Simulation summary

PBEsol predicts that monoclinic Co8Ni3 (C2/m) has an average volume per atom of 10 Å3/atom.
PBEsol predicts that rocksalt MgSe (Fm-3m) has an average volume per atom of 20 Å3/atom.
rigid-ion Morse (force field) gives SiO2 (P6222) an average volume per atom of 14 Å3/atom. When it is measured, the volume is 13.23 Å³/atom (diffraction).
PBEsol predicts that monoclinic La2Ni3Pd3Au (Cm) has an average volume per atom of 17 Å3/atom.
r2SCAN gives orthorhombic Hf2CoN2 (Fmmm) an average volume per atom of 12 Å3/atom.
r2SCAN gives monoclinic Sr3CaCd4P6 (Cm) an average volume per atom of 24 Å3/atom.
PBEsol predicts that MnFeCu4Ga6 (I4/mmm) has an average volume per atom of 13 Å3/atom.
PET-MAD-S 1.6 (machine-learned potential) gives trigonal KIrS2 (P-3m1) an average volume per atom of 20 Å3/atom.
SevenNet-l3i5 (machine-learned potential) gives tetragonal Tl2NiBr4 (P4/mmm) an average volume per atom of 37 Å3/atom.
PBEsol gives tetragonal Co8Pt (I4/mmm) an average volume per atom of 11 Å3/atom.
rVV10 predicts that orthorhombic BiNO4 (Aem2) has an average volume per atom of 14 Å3/atom.
r2SCAN predicts that tetragonal Sc3BC3 (P4/mmm) has an average volume per atom of 12 Å3/atom.
r2SCAN gives orthorhombic AgInTeSe (I212121) an average volume per atom of 31 Å3/atom.
HISS gives monoclinic Zr2B (C2/m) an average volume per atom of 17 Å3/atom.
vdW-DF3-opt2 predicts that Pb2Ta15O32 (R-3) has an average volume per atom of 13 Å3/atom.
r2SCAN gives orthorhombic Ti8NbWN10 (Cmmm) an average volume per atom of 10 Å3/atom.